Simulation summary

When W3Si2O13 in P-1 is calculated with r2SCAN+U, the volume per atom is 14 Å^3/atom. When Pb7Bi4Te11Se2 in P-1 is calculated with r2SCAN, the shear modulus G is 19 GPa and the modulus of elasticity is 46 GPa. We ran r2SCAN on Be12GeB6 in P1 and found that its magnetic moment per atom is 0.0 Bohr magnetons per atom. We ran r2SCAN on the titanium molybdenum nitride TiMoN2 in P63/mmc and found that its volume per atom is 10 Å^3/atom. We ran r2SCAN+rVV10 on (NO)(B2F7) in P21 and found that its volume per atom is 12 Å^3/atom. We ran optB86b-vdW on Ba13O12 in Immm and found that its calculated density is 5.95 g/cc, its energy above the convex hull of competing phases is 18 meV/atom and its density of states at the Fermi level is 0.18 per eV per atom. When the Fe-Ir compound FeIr5 in Cmmm is calculated with r2SCAN, the largest local moment is 3.23 μB, the magnetisation μ_0M is 0.00 T, the absolute DOS spin polarization at E_F is 0.00 % and the ferromagnetic stabilization energy relative to the lowest competing magnetic order is -76 meV per magnetic atom. We ran r2SCAN+U on lanthanum chromite in Pnma and found that its shear modulus G is 99 GPa and its modulus of elasticity is 252 GPa. We ran r2SCANh on MgZnO2 in P3m1 and found that its calculated band gap is 2.9 eV. Experimentally, MgZnO2 (alloy, P63mc) has a band gap of 4.5 eV (film). We ran r2SCAN on a (10-1) slab of Cs-Ag compound Cs2Ag in P21/m and found that its specific surface energy is 0.1 J/m^2. When Pd3SeS2 in P42/mmc is calculated with r2SCAN with spin-orbit coupling, the signed inversion gap at the r2SCAN level (positive if normal, negative if inverted) is -0.14 eV. When the (0001) surface of ErMg2Hg3 in P-3m1 is calculated with LDA, the specific surface energy is 0.9 J/m^2. When the lutetium cobalt silicide LuCo2Si2 in I4/mmm is calculated with r2SCAN, the ρ(300 K) for 8 nm × 8 nm wire from r2SCAN is 18.0 μΩ-cm. When molybdenum pentoxide in Pmmn is calculated with r2SCAN+U, the K_0 is 111 GPa. We ran r2SCAN+rVV10 on NaNbSiO5 in P21/c and found that its shear modulus G is 55 GPa and its modulus of elasticity is 139 GPa. We ran HSE06 on the cadmium antimonide CdSb2 in I4122 and found that its calculated band gap is 0.4 eV. We ran r2SCAN on the sodium cobalt arsenide NaCoAs in P4/nmm and found that its calculated density is 4.98 g/cc, its energy above the convex hull of competing phases is 19 meV/atom, its cohesive energy is 3.22 eV per atom and its density of states at the Fermi level is 0.64 per eV per atom. We ran r2SCAN+rVV10 on silver cyanate (10-1) in P21/m and found that its IP is 6.0 eV. We ran PBEsol, for the best-conducting or the mean polarisation on the Cd-In compound CdIn in Pm-3m (wavelength: 633, thickness: 10) and found that its lowest plasmon energy for the most conductive or the average polarisation is 8.51 eV. We ran r2SCAN+U on BeNiO2 in P3m1 and found that its formation enthalpy is -1.9 eV per atom. When the copper gallium telluride Cu2Ga4Te7 in C2 (temperature: 300) is calculated with r2SCAN, the r2SCAN BTE lattice thermal conductivity along c at room temperature is 5.43 W m⁻¹ K⁻¹. When AlTaSiO6 in P42nm is calculated with r2SCAN with the gap of HSE06, with independent particles, the largest principal static electronic refractive index n(0) is 2.03 and the Wemple–DiDomenico oscillator energy is 10.0 eV. When MnGeO4 in Pmn21 is calculated with HSE06, the calculated direct band gap is 2.19 eV. When lithium metaborate (010) in Pnma is calculated with r2SCAN, the specific surface energy is 0.3 J/m^2.